DFT results

Q: What does PET-OMAD-S (machine-learned potential) give for ordered Cd0.5Hg0.5InAlO4 (Pm, monoclinic) (-1.6% equibiaxial strain in (001))?
A: The E(ε) − E(0) is 4.575 meV per atom and the ⟨σ∥⟩ (tension positive) is -3.831 GPa.

Task: estimate the PBE result for LaAgSTe (P21/c, monoclinic) (+1.6% equibiaxial strain in (010)).
Answer: cell volume per atom 26.1 Å3/atom

In experiments on unstrained LuNi5 (P6/mmm), the volume is 13.39 Å³/atom (diffraction).
Task: estimate the MACE-MPA-0 (machine-learned potential) result for LuNi5 (P6/mmm, hexagonal) (+2.4% equibiaxial strain in (11-20)).
Answer: cell volume per atom 13.7 Å3/atom

Q: What does MACE-MPA-0 (machine-learned potential) give for CrNiAs (P-62m, hexagonal) (-2.4% equibiaxial strain in (0001))?
A: The E(ε) − E(0) is 10.98 meV per atom and the ⟨σ∥⟩ (tension positive) is -5.704 GPa.

Task: estimate the revTPSS result for K2TiMoO6 (P4/mmm) (on the lattice of K2ZrMoO6).
Answer: DOS within ~0.2 eV of EF 0.099 states/eV per atom

Q: What does PBEsol give for ordered Ga0.5Al0.5P (P-4m2, tetragonal)?
A: The a-axis length is 3.859 Å, the lattice parameter c is 5.453 Å, the ρ is 3.245 g cm⁻³ and the average nearest-neighbor distance is 2.362 Å.

Q: What does CHGNet 0.3.0 (machine-learned potential) give for ScAl3O6 (Cm) (+2.4% biaxial strain in the (100) plane)?
A: The cell volume per atom is 10.8 Å3/atom.

Task: estimate the PBE0@PBE result for CdSnO2 (P21/m, monoclinic) (4 GPa).
Answer: computed minimum direct energy gap 2.074 eV

In experiments on AgIn2 (I4/mcm), a = 6.883, c = 5.615 Å (CuAl2 type).
Q: What does PBE give for AgIn2 (I4/mcm, tetragonal)?
A: The ρ is 7.465 g cm⁻³, the average nearest-neighbor distance is 2.796 Å, the a-axis length is 7.431 Å, the lattice parameter c is 5.438 Å and the shortest Ag–X distance (X any atom) is 2.719 Å.

Task: estimate the RPBE result for HfNbV2O8 (C2/m, monoclinic) (-1.2% equibiaxial strain in (100)).
Answer: DOS within ~0.4 eV of EF 0.487 states/eV per atom, DOS spin polarization near EF 98.98 % and largest single-site spin moment (m_max) 1.439 Bohr magnetons

Task: estimate the PBE result for zinc-blende GaAs (F-43m) (+0.75% biaxial strain in the (001) plane).
Answer: E(ε) − E(0) 0.854 meV per atom and ⟨σ∥⟩ (tension positive) 0.771 GPa

Q: What does PBEsol give for a sheet of WMoSe4?
A: The in-plane ⟨Y2D⟩ is 119.5 N/m.

Task: estimate the PET-OMat-S (machine-learned potential) result for NiAg3 (Pmm2, orthorhombic).
Answer: bulk modulus B0 107 GPa

Task: estimate the SCAN result for TaTiGe2 (Immm, orthorhombic).
Answer: DOS within ~0.4 eV of EF 0.437 states/eV per atom

Task: estimate the SCAN result for ordered Sn0.25Ge0.25Si0.5O2 (Pmmm, orthorhombic).
Answer: hole eff. mass (directional harmonic avg.) 1.438 m₀

Task: estimate the PBE result for α-cristobalite-like CO2 (P41212, tetragonal) (under uniaxial strain of +1.5% in the [001] direction).
Answer: hole eff. mass (directional harmonic avg.) 1.504 m₀

As measured, SrAu5 (P6/mmm) has a = 5.627, c = 4.616 Å (diffraction).
Q: What does r²SCAN give for SrAu5 (P6/mmm, hexagonal)?
A: The ρ is 13.89 g cm⁻³, the average nearest-neighbor distance is 2.900 Å, the a-axis length is 5.670 Å and the mean distance between the strontium site and the 18 closest atoms is 3.526 Å.

Q: What does HSE06@PBE give for GaAl5Sb6 (Pm, monoclinic) (+2.25% shear, axes [010] and [100])?
A: The computed electronic band gap is 1.38 eV.

Q: What does MACE-MPA-0 (machine-learned potential) give for NbSn3S6Se2 (Cm, monoclinic)?
A: The cell volume per atom is 24.5 Å3/atom.

Q: What does rigid-ion Morse (force field) give for ordered Ba0.5Ca0.5TiO3 (P4/mmm, tetragonal) (+0.5% equibiaxial strain in (001)) (remark: without LO-TO splitting)?
A: The highest phonon wavenumber at q = 0 (without LO–TO splitting) is 763 cm⁻¹.

Task: estimate the PBE result for PbAl2ZrO6 (R32, rhombohedral).
Answer: hole eff. mass (directional harmonic avg.) 1.361 m₀

Task: estimate the MS2 result for WReSSe3 (P3m1, trigonal) (remark: doubtful: it includes the strain energy of another functional's geometry).
Answer: E_f -0.35 eV/atom

Q: What does LDA give for LaMnRuSi2 (I-4m2, tetragonal) (+3% uniaxial deformation along [100], cell otherwise fixed)?
A: The DOS within ~0.2 eV of EF is 0.732 states/eV per atom, the DOS spin polarization near EF is -29.37 % and the largest single-site spin moment (m_max) is 2.276 Bohr magnetons.

In experiments on unstrained InGaP2 (alloy, F-43m), the highest zone-centre phonon is 372 cm⁻¹ (infrared transmission).
Q: What does MACE-MPA-0 (machine-learned potential) give for InGaP2 (P3m1) (+1.6% biaxial strain in the (0001) plane, other dimensions held) (remark: without LO-TO splitting)?
A: The highest phonon wavenumber at q = 0 (without LO–TO splitting) is 328 cm⁻¹.